Task: estimate the PBE result for In₆GaAlN₈ (Pm, no. 6) (under 9 GPa).
Answer: volume 14.0 Å³/atom

Task: estimate the PBE result for Li₂NbPO₆ (R3, no. 146).
Answer: electron effective mass 1.63 m_e

Q: What does PBE give for tetragonal hafnium(IV) oxide (biaxially strained by -1% in the (001) plane) (remark: without LO-TO splitting)?
A: The highest zone-center phonon is 672 cm-1.
Measurements on unstrained HfO2 (P21/c) find a highest zone-centre phonon of 773 cm⁻¹ (Raman scattering).

Task: estimate the PBEsol result for CoPtMnNi (P4mm) (remark: doubtful: it includes the strain energy of another functional's geometry).
Answer: formation energy 0.04 eV/atom

Q: What does MACE-MPA-0 (machine-learned potential) give for SrTi₂SnO₆ (P4/mmm, no. 123)?
A: The formation energy is -2.82 eV/atom.

Task: estimate the PBEsol result for hexagonal lanthanum tribromide (biaxially strained by +1.2% in the (0001) plane).
Answer: energy relative to the unstrained cell 0.763 meV/atom and mean in-plane stress, positive in tension 0.370 GPa

Q: What does rev-vdW-DF2 give for WMo₃Te₈ (Imm2, no. 44) (under 1.5 GPa)?
A: The volume is 24.5 Å³/atom.

Task: estimate the PBE+D3(BJ) result for Al₄TeSeS₂ (P3m1, no. 156) (remark: without LO-TO splitting).
Answer: highest zone-center phonon 467 cm-1

Task: estimate the r2SCAN+D3(BJ)-ATM result for Al₅GaP₆ (P31m, no. 157) (biaxially strained by +1.6% in the (0001) plane) (remark: without LO-TO splitting).
Answer: highest zone-center phonon 430 cm-1

Task: estimate the LDA result for WC (tungsten monocarbide) (P6₃mc, no. 186) (biaxially strained by +3.6% in the (0001) plane).
Answer: volume 12.1 Å³/atom
When unstrained WC (P-6m2) is measured, the volume is 10.38 Å³/atom (diffraction).

Q: What does PBEsol give for MnRhNiSn (F4̄3m, no. 216) (under 5 GPa)?
A: The magnetic moment is 1.04 μB/atom.
When MnRhNiSn (L2_1 Heusler, Fm-3m) at ambient pressure is measured, the saturation moment per atom is 1.01 μB.

Q: What does PBEsol give for HfZr₃O₈ (Amm2, no. 38) (uniaxially strained by +0.5% along [100]) (remark: doubtful)?
A: The hole mass (harmonic mean over directions) is 1.619 m_e.